DFT results

1. TaYBr$_7$Cl in P1: DFT-LDA formation enthalpy -1.6 eV/atom
2. HfVO4 in P-421m, (100) surface, 4.7 Å film: DFT (PBEsol) work function Φ 4.7 eV
3. ordered Sc$_{0.5}$Al$_{0.5}$N in C2/m: DFT-LDA atomic volume 10 Å^3/atom
4. AlBP$_2$ in P-4m2: GW (G₀W₀@PBE) calculated bandgap energy 1.3 eV
5. LiSbSn$_2$O$_6$ in R3, substitutional Nb impurity at the Sn site (site 1 of 2), 1-in-6 replacement: DFT (PBE) substitution energy E$_{sub}$ -2.7 eV
6. W$_2$Ti(100) surface in Fmmm, film thickness 6.3 Å: PET-OMAD-S (machine-learned potential) E$_{surf}$ 3.3 J m-2
7. GaCuSSe(010) surface in Cc, film thickness 11.7 Å: DFT-LDA CBM depth below vacuum 4.5 eV
8. InGaZnO4 in R3m, (11-20) surface, 6.6 Å film: DFT-LDA CBM depth below vacuum 4.9 eV
9. Hf4Se5S3, sheet: DFT-LDA CBM depth below vacuum 5.3 eV
10. Li2MgAg4Zn in R-3m: r2SCAN meta-GGA density of electronic states g(E) within roughly 0.2 eV on either side of the Fermi level 0.289 states/eV per atom
11. RbNa2BO3 in Pmmn: MACE-MPA-0 (machine-learned potential) atomic volume 14 Å^3/atom; vs experimental value: volume 13.81 Å³/atom (diffraction)
12. AlGaO$_3$ in Cm, substitutional P impurity at the O site (next to 1 Al and 2 Ga), 8.33% P-doped: HSE06@PBE calculated E$_{LUMO}$ − E$_{HOMO}$ 1.667 eV, total magnetization of the cell 1 μ_B, largest local magnetic moment (spin contribution) 0.267 μ_B
13. SnMgAs$_2$(11-20) surface in R3m, film thickness 8.6 Å: BLYP (remark: doubtful: it includes the strain energy of another functional's geometry) E$_{surf}$ 0.4 J m-2
14. delta-Ni$_3$Ta(100) surface, film thickness 8.5 Å: DFT (PBE) work function Φ 4.8 eV
15. ordered MgS$_{0.8}$Te$_{0.2}$ in R-3m: MACE-MPA-0 (machine-learned potential) (remark: without LO-TO splitting) highest Γ-point phonon frequency 345 1/cm
16. CuBe$_3$O$_4$ in Amm2, substitutional F impurity at the O site (next to 4 Be), 1-in-16 replacement: HSE06 hybrid DFT total magnetization of the cell 3 μ_B, largest local magnetic moment (spin contribution) 0.675 μ_B
17. MgSiO$_3$ ilmenite(11-20) surface, film thickness 9.4 Å: DFT (PBEsol) (remark: doubtful: it includes the strain energy of another functional's geometry) E$_{surf}$ 1.5 J m-2
18. InAlSbBi in R3m: SevenNet-0 (machine-learned potential) c$_{44}$ 9.84 GPa, ν$_H$ 0.354, longitudinal sound velocity v$_l$ (polycrystalline) 3.031 km/s, polycrystalline transverse sound velocity 1.441 km/s, θ$_D$ from elastic constants 147.2 K
19. Al$_3$GaMg$_2$O$_8$ in R-3m, neutral Al vacancy, supercell of 28 atoms: r2SCAN meta-GGA total magnetization of the cell 3 μ_B, largest local magnetic moment (spin contribution) 0.489 μ_B
20. ordered Ga$_{0.5}$Al$_{0.5}$Sb in P-4m2: HSE06@PBE calculated bandgap energy 0.9 eV
21. In3TeSeS in P3m1: DFT (PBEsol) density of electronic states g(E) within roughly 0.2 eV on either side of the Fermi level 0.431 states/eV per atom
22. ordered Zr$_{0.5}$Ti$_{0.5}$Se$_2$ in P2/m, two-dimensional crystal, layer number N = 1: vdW-DF-C09 (remark: doubtful: it includes the strain energy of another functional's geometry) cleavage energy 0.5 J m-2
23. In2AlGaSb4 in Pm, #6: DFT (PBEsol) atomic volume 32 Å^3/atom
24. tetradymite-type Bi$_2$Se$_2$Te, two-dimensional crystal, 3 ML: PBEsol+D3 CBM depth below vacuum 4.9 eV
25. Sn$_3$Cu$_2$Au(110) surface in C2/m, film thickness 8.2 Å: DFT-LDA (remark: doubtful: it includes the strain energy of another functional's geometry) E$_{surf}$ 1.1 J m-2
26. ZnTe in R3m, substitutional Cl impurity at the Te site, +2% equibiaxial strain parallel to (111), Cl doping level 25%: PBE+D3 (remark: doubtful) total magnetization of the cell 0.001 μ_B, largest local magnetic moment (spin contribution) 0.000 μ_B
27. Cu$_2$Na in Fd-3m, neutral Cu vacancy, supercell of 48 atoms: DFT (PBEsol) density of electronic states g(E) within roughly 0.4 eV on either side of the Fermi level 0.272 states/eV per atom
28. CdI2-type SnSe$_2$, two-dimensional crystal, 4 ML: PBE+D3(BJ) calculated min. direct gap 0.862 eV; vs experimental value: bulk SnSe2 (CdI2 type, P-3m1): smallest direct gap 1.62 eV (single crystal, 300 K, forbidden direct transitions, optical absorption edge)
29. CaBGeP, (100)-cut slab, slab thickness of about 8 Å, indexed in the ordered cell, Ge atoms nearest the surface replaced with Si: DFT (PBEsol) work function Φ 3.8 eV
30. PdPtGe$_2$ in Pmn2$_1$, neutral Pd vacancy, supercell of 32 atoms: DFT (PBEsol) density of electronic states g(E) within roughly 0.4 eV on either side of the Fermi level 0.299 states/eV per atom
31. Mo$_2$WTaN$_4$ in P3m1: DFT (PBEsol) lattice parameter along the a axis 2.846 angstrom, c 11.45 angstrom
32. NbTiSi$_4$(110) surface in F222, film thickness 4.1 Å: DFT (PBEsol) avg. NN distance r$_{NN}$ 2.479 angstrom, slab thickness d between the centres of the outermost atoms 2.665 angstrom, shortest interatomic contact 2.405 angstrom